DFT results

compound, space group, method, cell volume per atom [A^3/atom], measured
orthorhombic MgMn3Te4, Fdd2, r²SCAN+rVV10, 24.7, -
orthorhombic AgBiSCl2, Cmcm, r²SCAN+rVV10, 23.7, volume = 24.02 Å³/atom (diffraction)
Th2Ni2In, Cmmm, r2SCAN, 22.1, -
cubic Fe3GeH, Pm-3m, r2SCAN, 10.3, -
triclinic SnS4, P-1, r²SCAN+rVV10, 24.8, -
double perovskite Sr2NiOsO6, I4/m, r²SCAN+U, 12.2, -
orthorhombic Mo7O(P2O7)6, Amm2, r²SCAN+U, 13.7, -
Na2NiAlO4, P2/m, r²SCAN+U, 9.6, -
NaV4O10, P21/c, r²SCAN+U, 10.7, -
cubic perovskite TlMnCl3, Pm-3m, r2SCAN, 25.0, -
triclinic copper iron disulfide (CuFeS2), P1, r2SCAN, 18.0, CuFeS2 (I-42d): volume = 18.22 Å³/atom (diffraction)
NaFeCl4, P212121, r²SCAN+U, 26.3, volume = 26.45 Å³/atom (diffraction)
orthorhombic zinc titanium nitride (ZnTiN2), Pmc21, r2SCAN, 11.9, -
EuBiGeO6, P312, r²SCAN+rVV10, 13.1, -
monoclinic NbSeI3, P2/c, r²SCAN+D4, 35.4, -
rhombohedral La2Al3I12Cl3, R32, r2SCAN, 66.7, -
tetragonal HgMnCrF6, P42/mmc, PBE, 14.9, -
trigonal zirconium(IV) selenide (ZrSe2), P-3m1, PBE, 28.7, -
TlAgSe, Pnma, r²SCAN+rVV10, 24.1, volume = 25.11 Å³/atom (diffraction)
orthorhombic WMo2Co3P3, Amm2, r2SCAN, 12.0, -
hexagonal Ba3Pt, P63/mmc, r2SCAN, 51.4, -
RuOsAs4, P2/m, r2SCAN, 17.0, -
monoclinic AgPS3, C2/m, PBE, 25.4, -
RbBaLuF6, P-6, HSE06, 15.5, -